Computed values

hybrid DFT (HSE06) gives NiIn4 (Pm-3m, no. 221) a N(E) within ~0.2 eV of EF of 0.441 states/eV per atom.

DFT (r2SCAN) predicts that rutile-type IrO2 (-1% uniaxial deformation along [100]) has a min. optical phonon freq. at Γ (imag. as negative) of 179.0 1/cm.

LDA (VWN) predicts that Ta3W6NbMo2 (Immm, no. 71) has a N(E) within ~0.4 eV of EF of 0.488 states/eV per atom.

r2SCAN+D3(BJ) predicts that monoclinic Cu2GeS3 (Cc, no. 9) (+0.8% uniaxial deformation along [001]) has an average volume per atom of 18.0 A^3/atom.

hybrid DFT (HSE06) gives beta-cristobalite SiO2 (I-42d, no. 122) ([110]–[001] shear strain: +2.4%) a calculated E_gap of 7.68 eV. As measured, unstrained SiO2 (amorphous, fused silica) has a band gap of 9.0 eV (298 K).

DFT (PBEsol) gives MgLaNi2P2 (P-3m1, no. 164) (-1.5% biaxial strain parallel to (11-20)) a N(E) within ~0.2 eV of EF of 0.460 states/eV per atom, an elastic strain energy of 5.005 meV per atom and a ⟨σ∥⟩ (tension positive) of -3.638 GPa.

DFT (PBEsol) gives Pb6SSe5 (C2/m, no. 12) (+1% biaxial strain parallel to (100), zero out-of-plane strain) a calculated E_gap of 0.18 eV.

DFT (r2SCAN) gives CuMgZnAlTe4 (I-4) a one-third of the trace of the high-frequency dielectric tensor of 7.290 and a directionally averaged long-wavelength refractive index of 2.700.

AM05 predicts that TiRuTe (F-43m, no. 216) has a calculated lowest direct band-gap energy E_dir of 1.206 eV.

DFT (PBEsol) gives Cu2ZnSnS4 (P-42c, no. 112) an average volume per atom of 19.4 A^3/atom. In experiments on Cu2ZnSnS4 (I-4), the volume is 20.02 Å³/atom (293 K, diffraction).

hybrid DFT (HSE06) gives TaNbAs2P2 (P1, no. 1) an average volume per atom of 16.8 A^3/atom.

DFT (r2SCAN) gives TaWAl (Fmm2) an E_f of -0.11 eV/atom.

DFT (PBEsol) gives Sc2ZnO4 (R3m, no. 160) a min. optical phonon freq. at Γ (imag. as negative) of 91.86 1/cm, a one-third of the trace of the high-frequency dielectric tensor of 4.550, a κl,avg (300 K) of 6.721 W/(m K), a phonon thermal conductivity κph in the plane normal to c at 300 K of 7.451 W/(m K), a lattice thermal conductivity κL along c at 300 K of 5.260 W/(m K) and an isotropic average of the lattice thermal conductivity tensor at 300 K in the absence of isotopic disorder of 6.777 W/(m K).

hybrid DFT (HSE06) predicts that In4S2Te3Se (P1, no. 1) (-1% biaxial strain parallel to (010)) has a longest Te bond length in the first coordination shell of 2.843 Å and a perpendicular strain ε⊥ along the (010) normal of 0.803 %.

optPBE-vdW gives Ge3C (P-4m2, no. 115) a N(E) within ~0.2 eV of EF of 0.098 states/eV per atom, a G_Hill of 62.42 GPa, an isotropic Young's modulus in the Voigt–Reuss–Hill (VRH) scheme of 150.7 GPa, a C11 of 163.8 GPa, a C12 of 40.74 GPa and a C13 of 50.43 GPa.

DFT (PBEsol) predicts that Na2SrPbCl6 (R3, no. 146) has a min. optical phonon freq. at Γ (imag. as negative) of 60.25 1/cm, a one-third of the trace of the high-frequency dielectric tensor of 3.062, a directionally averaged long-wavelength refractive index of 1.750 and a refractive index difference ne − no of -0.012.